DFT (PBEsol) gives NiGaO3 (P6_3/mmc, hexagonal) (+0.5% (11-20) biaxial strain) a unit cell dimension a of 3.140 angstrom, a c lattice constant of 11.65 angstrom, a theoretical density of 5.921 g/cm3, a mean NN distance of 1.924 angstrom, a distance from oxygen to the closest atom in its first coordination shell of 1.808 angstrom and a longest O bond length in the first coordination shell of 2.035 angstrom.

DFT (PBEsol) gives Hg4SSe2Te (I-42m, tetragonal) an average volume per atom of 29.2 Å³ per atom.

HSE06+D3 gives CaZnAsI (R-3m, rhombohedral) a lowest optical phonon frequency at Γ (imaginary shown as negative) of 31.79 1/cm.

OFR2 predicts that YAuNiGe2 (I-4m2) has a density of states within about 0.2 eV of the Fermi energy of 0.416 states/eV per atom.

r2SCAN meta-GGA predicts that La2Ir2Ni (Immm, orthorhombic) (+3% (001) biaxial strain) has a unit cell dimension a of 4.406 angstrom, a cell length b of 5.845 angstrom, a c lattice constant of 8.433 angstrom, a theoretical density of 11.02 g/cm3, a mean NN distance of 2.728 angstrom and a distance from nickel to the closest atom in its first coordination shell of 2.611 angstrom.

r2SCAN meta-GGA predicts that Ga9NAs8 (P31m, trigonal) (+2.4% (10-10) biaxial strain) has an average volume per atom of 22.0 Å³ per atom.

DFT (PBEsol) predicts that LaAgO3 (Ama2, orthorhombic) has a formation energy of -1.87 eV atom⁻¹.

DFT (PBEsol) predicts that BaAl2PbO6 (R-3, rhombohedral) (remark: without LO-TO splitting) has a highest-frequency Γ mode without LO–TO splitting of 586 1/cm.

evGW0@r²SCAN predicts that IGZO (R3m, rhombohedral) has a calculated minimum direct energy gap of 3.347 eV. Experiment gives InGaZnO4 (R-3m) a band gap of 3.27 eV (powder, optical gap).

PET-OMat-S (machine-learned potential) predicts that CsKCd2Cl4Br2 (I4/mmm) has a Voigt–Reuss–Hill shear modulus of 11.17 GPa, an E_VRH of 29.44 GPa, a highest zone-center phonon frequency of the computed cell of 236.7 1/cm, a ν (Hill average) of 0.318, a longitudinal sound velocity v_l (polycrystalline) of 3.369 km s⁻¹ and a polycrystalline shear wave velocity of 1.741 km s⁻¹.

PBEsol+DMFT predicts that CuNiSb (P4/nmm, tetragonal) has a largest long-lived d-shell local moment in the paramagnetic state of 0.071 Bohr magnetons, a max. instantaneous d moment of 0.953 Bohr magnetons and a quasiparticle mass renormalization of 1.224.

r2SCAN meta-GGA predicts that IrSi (P4/nmm) has an average volume per atom of 13.8 Å³ per atom. When IrSi (Pnma) is measured, the volume is 13.99 Å³/atom (diffraction).

BLYP predicts that Nb10FeCo (I4/mmm) has a calculated band gap of 0.00 eV.

PET-OMAD-S (machine-learned potential) predicts that In6GaAlSb8 (R3m, rhombohedral) has a single-crystal elastic constant C44 of 18.91 GPa, a ν (Hill average) of 0.282, a H_V (empirical estimate) of 3.258 GPa, a longitudinal sound velocity v_l (polycrystalline) of 3.593 km s⁻¹, a polycrystalline shear wave velocity of 1.978 km s⁻¹ and a θ_D^el of 204.4 K.

HSE06 hybrid DFT gives SrLa2Se2F4 (I4/mmm, tetragonal) a calculated minimum direct energy gap of 2.222 eV.

DFT (PBEsol) predicts that Ta2CrMn3 (R-3m, rhombohedral) has a bulk modulus K of 249 GPa.